DFT results

At the r²SCAN level, Sn₃Au₄CaBa₂ in P4̄m2, #115 shows a mean atomic volume of 27 A^3/atom.

According to r²SCAN, Nb₂CdBa₃O₉ in P3̄m1, #164 has a mean atomic volume of 15 A^3/atom.

According to r²SCAN, Al₃PdSc₃Ge₂ in P6̄2m, #189 has a mean atomic volume of 17 A^3/atom.

At the r²SCAN level, RhNb₂Hf₂ in I4/mmm, #139 shows a mean atomic volume of 18 A^3/atom.

At the r2SCAN+U level, V₂FeO₆ in P4₂nm, #102 shows a mean atomic volume of 10 A^3/atom.

At the r2SCAN+rVV10 level, TbRb₂SbTe₄ in P2/m, #10 shows a mean atomic volume of 37 A^3/atom.

At the r²SCAN level, Sn₄ZnRh₃La₂ in P4̄m2, #115 shows a mean atomic volume of 22 A^3/atom.

At the r2SCAN+rVV10 level, C₁₁H₇Cl₂NS in P2₁, #4 shows a mean atomic volume of 12 A^3/atom. When it is measured, the volume is 12.53 Å³/atom (294 K, diffraction).

At the r²SCAN level, Ba2Ir2Sn2N in C2/m shows a mean atomic volume of 26 A^3/atom.

At the r2SCAN+rVV10 level, C10H12AgF4N2NbO3 in Cmme shows a mean atomic volume of 11 A^3/atom.

At the r²SCAN level, PuK₂As₂O₆ in C2/m, #12 shows a mean atomic volume of 19 A^3/atom.

According to r²SCAN, Ba₈Si₆Bi in Pbcn, #60 has a mean atomic volume of 35 A^3/atom.

At the r²SCAN level, Ca2LaRh in Cmcm shows a mean atomic volume of 32 A^3/atom.

According to r²SCAN, Y8PSe4S3 in R-3m has a mean atomic volume of 23 A^3/atom.

According to r²SCAN, InZnAu₄Y₂ in P4/mmm, #123 has a mean atomic volume of 20 A^3/atom.

At the r²SCAN level, PuCuPbS₃ in P2₁/m, #11 shows a mean atomic volume of 23 A^3/atom.